First-principles data

[PBEsol] MgCdS2 (P3m1): cell volume per atom = 23.7 Å^3/atom
[PET-OMat-S (machine-learned potential)] LuRu2GaC (Cmcm): formation energy = -0.40 eV/atom
[PBEsol] RbAuC2 (P42/mmc): formation energy = 0.27 eV/atom
[HSE06+D3] C10H22Cl4Se2Sn (C2/c), pressure: 0.5 GPa: calculated band-gap energy = 4.00 eV
[HSE06] YSb (P4/mmm) (remark: doubtful: it relaxed to a cell whose proportions differ from the given one's by over 8%): cell volume per atom = 26.6 Å^3/atom [experimental value: YSb (Fm-3m): volume 29.28 Å³/atom (diffraction)]
[r2SCAN] Cr2FeN (P6_3/mmc): density of states N(E) averaged over approximately EF ± 0.2 eV = 0.937 states/eV per atom, GH = 133.6 GPa, isotropic Young's modulus in the Voigt–Reuss–Hill (VRH) scheme = 348.8 GPa, elastic stiffness constant C11 = 500.2 GPa, elastic stiffness constant C12 = 160.8 GPa, elastic stiffness constant C13 = 201.5 GPa
[PBEsol+D3(BJ)] C22H8S6 (P-1), at 1 GPa: orientationally averaged effective hole mass (harmonic average) = 2.530 mₑ
[PBEsol] Np2Te5 (P4_2/nmc), [110] axis strained uniaxially by +1.5%: a = 5.951 Å, c lattice constant = 10.95 Å, ρ = 9.525 g/cm^3, ⟨dNN⟩ = 2.997 Å, shortest center-to-vertex distance in the Te coordination polyhedron = 2.903 Å, longest Te–neighbour distance in the first coordination sphere = 3.396 Å